Calculated properties

1. ordered W₀.₅Mo₀.₅Te₂ (Pmma): PBE0@PBE computed VBM–CBM gap 1.78 eV
2. BiSbSTe₂ (R3m), 2D form, 1 layer: LDA computed VBM–CBM gap 0.83 eV
3. 3R-NbSe₂ (R3m), 2D form, 1 layer: PBE+D3(BJ) computed VBM–CBM gap 0.00 eV; vs lab value: bulk NbSe2 (P63/mmc): band gap = 0 eV (a metal, no gap)
4. MgZn5S2Se3Te (Pm): HSE06@PBE computed VBM–CBM gap 1.72 eV
5. Ba₂TiSnO₆ (Fm3̄m): HSE03 computed VBM–CBM gap 4.58 eV
6. Heusler Ni₂MgSn, (110) facet, 10.8 Å film: r2SCAN computed VBM–CBM gap 0.00 eV
7. Ga₃Al₂AsSb₄ (Cm), (010) facet, 8.6 Å film: rev-vdW-DF2 computed VBM–CBM gap 0.68 eV
8. Cu (Fm3̄m), (110) facet, 6.3 Å film: PBE computed VBM–CBM gap 0.00 eV; vs lab value: bulk Cu (Fm-3m): band gap = 0 eV (a metal, no gap)
9. GeSi2N4 (P21/m): PBE0@PBE computed VBM–CBM gap 5.82 eV
10. GeSSe (P3m1), 2D form, 1 layer: HSE06 computed VBM–CBM gap 0.76 eV
11. Fe3Si (Fm-3m), (110) surface, 4.0 Å film: PBEsol computed VBM–CBM gap 0.00 eV; vs lab value: bulk Fe3Si (Fm-3m): band gap = 0 eV (metallic, no gap)
12. zinc-blende GaP (F4̄3m): HSE06@PBE computed VBM–CBM gap 2.25 eV; vs lab value: band gap = 2.35 eV (sphalerite, 298 K)